r²SCAN+D3(BJ) run on trigonal Te (P3₁21) finished: volume = 33.8 Å³ per atom [experimental value: volume = 33.99 Å³/atom (diffraction)]
DFT (PBE) run on NbRuCoAl (P4mm), +2% uniaxial strain along [001] finished: volume = 14.1 Å³ per atom
r2SCAN meta-GGA run on T′-La₂PdO₄, P = 2 GPa finished: volume = 14.6 Å³ per atom [experimental value: La2PdO4 (I4/mmm) at ambient pressure: volume = 14.82 Å³/atom (diffraction)]
DFT (PBEsol) run on titanium chromium nitride (TiCrN₂) (Fd3̄m) finished: volume = 8.9 Å³ per atom